Within PBE+U, Ba2SrV6O18 [C222] is found to have an a-axis lattice constant of 8.490 Å, a lattice parameter b of 12.84 Å and a unit-cell parameter c of 8.010 Å.
MgZn2O3 [Cmc2_1] (biaxial ε_∥ = -3%, (001) plane) was studied in PBEsol (remark: doubtful: the differences between the cells may be largely numerical noise or rounding), where its harmonic mean of the directional hole effective masses equals 0.763 m0.
alpha-TeVO4 [P2_1/c] (under uniaxial strain of +1.5% in the [100] direction) was studied in PBE, where its net magnetic moment μ equals 0.17 μ_B/atom.
As measured, NiSi (Pmmn) has a = 3.027 Å (powder XRD, on the paper's own axes). As measured, unstrained NiSi (orthorhombic, Pnma) has a density of 5.97 g/cm³ (calculated from X-ray lattice constants). Within PBE, NiSi [Pmmn] (biaxial ε_∥ = +3.6%, (001) plane) is found to have an a-axis lattice constant of 3.140 Å, a lattice parameter b of 3.397 Å, a unit-cell parameter c of 4.633 Å, a density of 5.832 g/cm^3, an avg. NN distance r_NN of 2.314 Å and a shortest Ni–X distance (X in the first shell) of 2.314 Å.
SrAl2HfO6 [R32] was studied in PBEsol, where its volume equals 10.2 Å3/atom.
Within LDA, AuSbAsCl [P3m1] (under 2 GPa) is found to have a density of states N(E) averaged over approximately E_F ± 0.4 eV of 0.432 states/eV per atom.
Ti4NbN5 [R-3m] (+3% uniaxial strain along [0001]) was studied in SevenNet-0 (machine-learned potential), where its volume equals 10.0 Å3/atom.
rock-salt NbN was studied in r²SCAN, where its Fermi velocity averaged over the Fermi surface equals 9.201 10⁵ m/s.
BaSrHf2O6 [P4/mmm] (under 5 GPa) was studied in PBE, where its computed E_g equals 3.81 eV.
PbZnSSe [P3m1] was studied in PET-MAD-S 1.6 (machine-learned potential), where its elastic stiffness c44 equals 2.69 GPa and its polycrystalline Poisson's ratio ν (Hill average) equals 0.292.
Within PET-MAD-S 1.6 (machine-learned potential), PtNi3GeSi3 [Pm] (biaxial ε_∥ = +1.5%, (010) plane) is found to have a volume of 13.2 Å3/atom.
Within PBE, VMoN2 [P-6m2] is found to have a density of states N(E) averaged over approximately E_F ± 0.2 eV of 0.479 states/eV per atom and a Fermi velocity averaged over the Fermi surface of 4.206 10⁵ m/s.
As measured, GaP (F-43m) has a longitudinal speed of sound of 6.32 km/s (298 K) and a transverse speed of sound of 3.75 km/s. As measured, GaP (zincblende, F-43m) has a Poisson's ratio of 0.307, a Knoop hardness of 964 kgf/mm², or 9.45 GPa and a Debye temperature of 468 K. Within PET-MAD-S 1.6 (machine-learned potential), wurtzite GaP is found to have an elastic stiffness c44 of 41.60 GPa, a polycrystalline Poisson's ratio ν (Hill average) of 0.239, a calculated Vickers hardness (empirical relation) of 7.613 GPa, a v_L (polycrystal) of 5.963 km s⁻¹, a transverse sound velocity v_t of the polycrystalline aggregate of 3.493 km s⁻¹ and an elastic-constant Debye temperature T_D of 423.1 K.
Within r2SCAN+rVV10, Sr2PtO2S2 [Imm2] (under 6 GPa) (remark: doubtful) is found to have a density of states N(E) averaged over approximately E_F ± 0.2 eV of 0.062 states/eV per atom.
Within PBEsol, CuAu-I-type MnNi (under 3 GPa) (remark: doubtful: the run may have ended in a false, metastable or unconverged electronic or spin state) is found to have a density of states N(E) averaged over approximately E_F ± 0.4 eV of 0.932 states/eV per atom and a highest spin magnetic moment among all atomic sites of 2.831 μB.
SnSi3 [P3m1] was studied in CHGNet 0.3.0 (machine-learned potential), where its lowest zone-center optical phonon frequency (negative if imaginary) equals 48.69 cm⁻¹.